Simulation summary

* GaGeIO$_6$ [P312]: evGW0@r²SCAN computed band gap 3.12 eV
* Al$_4$Pt$_2$GaSi [P$\bar{6}$m2]: r²SCAN+rVV10+SOC formation energy -0.32 eV per atom
* Li$_3$TaSSe$_3$ [R3m]: r2SCAN meta-GGA formation energy -1.23 eV per atom
* SrPt$_2$Hg$_3$ [P6/mmm], shear strain of +1.12% between the [0001] and [11$\bar{2}$0] directions: HSE06 hybrid DFT (remark: without LO-TO splitting) highest zone-center phonon frequency 163 cm⁻¹
* AuSn [P6/mmm]: r2SCAN meta-GGA volume 24.3 Å³ per atom [measured: AuSn (P63/mmc): volume = 22.35 Å³/atom (diffraction)]
* alpha-Ga$_2$O$_3$ [R$\bar{3}$c]: HLE16 mean electronic relative permittivity 3.667, long-wavelength refractive index (mean over directions) 1.915, birefringence (extraordinary less ordinary index) -0.021 [measured: electronic permittivity = 3.69 (α, corundum); Ga2O3 (R-3c): refractive index = 2.01 (film, 269 nm, at 633 nm, spectroscopic ellipsometry)]
* ordered Sc$_{0.75}$In$_{0.25}$N [P4/mmm], +1% strain applied along the [001] axis: r2SCAN meta-GGA mean transverse strain -0.242 %
* ordered Ba$_{0.5}$Sr$_{0.25}$Ca$_{0.25}$ [Pmmm]: TM density of states within about 0.2 eV of the Fermi level 1.261 states/eV per atom, mean Fermi velocity 2.735 10⁵ m/s
* Ca$_3$Al$_2$S$_6$ [R3]: r²SCAN+rVV10 formation energy -1.81 eV per atom
* V4Cu2CN [P-3m1]: r²SCAN+SOC density of states within about 0.2 eV of the Fermi level 0.756 states/eV per atom
* K2NiF4-type Ba$_2$ZrO$_4$, +2% strain applied along the [100] axis: rigid-ion Morse (force field) volume 17.3 Å³ per atom [measured: unstrained Ba2ZrO4 (I4/mmm): volume = 17.16 Å³/atom (diffraction)]
* rutile VO$_2$ [P4$_2$/mnm], at p = 10 GPa: SevenNet-l3i5 (machine-learned potential) lowest optical phonon at the zone centre (negative if imaginary) 68.42 cm⁻¹
* Cd$_2$TaAlB$_8$ [P6/mmm]: MS0 computed band gap 0.00 eV
* SrCa$_2$S$_3$ [P$\bar{3}$m1]: DFT-LDA (remark: without LO-TO splitting) highest zone-center phonon frequency 316 cm⁻¹
* Sr$_5$MgS$_6$ [C2/m], -2.4% strain applied along the [010] axis: r2SCAN meta-GGA computed smallest direct gap 3.412 eV
* Cs$_4$Cu$_4$Te$_3$Se [Cm], -1.5% strain applied along the [100] axis: DD-r²SCANH computed smallest direct gap 3.364 eV